First-principles data

Crystal  Symmetry  System  Theory  Remark  Result  lab value
half-Heusler TaFeSb  #216  uniaxial strain ∥ [110]: +1.5%  PBE  without LO-TO splitting  ω_max(Γ) 268 cm^-1  -
A15 Zr₃Au  -  -  SevenNet-0 (machine-learned potential)  -  average volume per atom 21.2 Å³/atom  volume 20.64 Å³/atom (diffraction)
In2AlGaSSe3  P3m1  +0.8% uniaxial strain along [1-100]  LDA  -  computed bandgap 0.44 eV  -
VHfZrNbO₈  #82  -  HSEsol  -  computed bandgap 2.42 eV  -